First-principles data

Within r²SCAN, Cs2P2SO5 in Imm2 is found to have an average volume per atom of 24 Å^3/atom. Within PET-MAD-S 1.6 (machine-learned potential), ZnBaAsF in P4/nmm is found to have an average volume per atom of 21 Å^3/atom. AlN in Fm-3m (-1% biaxial strain in the (110) plane) was studied in PBEsol, where its average volume per atom equals 8 Å^3/atom. In experiments on unstrained AlN (P63mc), the volume is 10.43 Å³/atom (diffraction). Within CHGNet 0.3.0 (machine-learned potential), InBr in Fm-3m is found to have an average volume per atom of 37 Å^3/atom. Measurements on InBr (Cmcm) find a volume of 32.67 Å³/atom (diffraction). Within PET-OMat-S (machine-learned potential), In2Al3P4Sb in R3m is found to have an average volume per atom of 25 Å^3/atom. Within WC, Zn3Se2Te in Imm2 is found to have an average volume per atom of 24 Å^3/atom. BaMgAu2Zn in I-4m2 was studied in PBEsol, where its average volume per atom equals 23 Å^3/atom. Sc2LaSi3 in P4/mmm was studied in PET-OMat-S (machine-learned potential), where its average volume per atom equals 20 Å^3/atom.